{"formula": "Mg3Pb3Se5Te", "sg": "P3m1", "xc": "TM", "hole effective mass mh* harmonically averaged over directions [m_e]": 0.881}
{"formula": "indium(III) antimonide-I", "case": "under biaxial strain of -0.8% in the (110) plane", "xc": "LDA", "volume per atom [Å³/atom]": 33.4, "observed": "unstrained InSb (F-43m): volume = 34.12 Å³/atom (diffraction)"}
{"formula": "manganese(II) perrhenate (MnRe₂O₈)", "sg": "P-3m1", "xc": "HSE", "remark": "not the ground state", "calculated energy gap [eV]": 3.49}
{"formula": "AgGe2Te3", "sg": "C2/m", "case": "C2/m order", "xc": "MACE-MPA-0 (machine-learned potential)", "polycrystalline shear wave velocity [km/s]": 1.754, "Debye temperature from elastic constants [K]": 196.2}
{"formula": "SbB₃N₄", "sg": "Cm", "case": "using the AlB₃N₄ cell parameters", "xc": "HLE17", "hole effective mass mh* harmonically averaged over directions [m_e]": 1.138}
{"formula": "sodium iron trifluoride (NaFeF₃)", "sg": "Cmcm", "case": "+1% uniaxial strain parallel to [010]", "xc": "LDA", "volume per atom [Å³/atom]": 10.8, "observed": "unstrained NaFeF3 (Cmcm): volume = 11.95 Å³/atom (300 K, diffraction)"}
{"formula": "Mo5RuGe2", "sg": "P-4m2", "xc": "optB88-vdW", "density of states N(E) averaged over approximately EF ± 0.2 eV [states/eV per atom]": 0.708}
{"formula": "ordered Sn₀.₂₅Si₀.₇₅Te₂", "sg": "C2", "xc": "MACE-MPA-0 (machine-learned potential)", "G_Hill [GPa]": 7.36, "aggregate Young's modulus Y (VRH) [GPa]": 18.65, "Hill-averaged Poisson ratio": 0.266, "polycrystalline P-wave velocity [km/s]": 2.220, "polycrystalline shear wave velocity [km/s]": 1.253, "Debye temperature from elastic constants [K]": 125.6}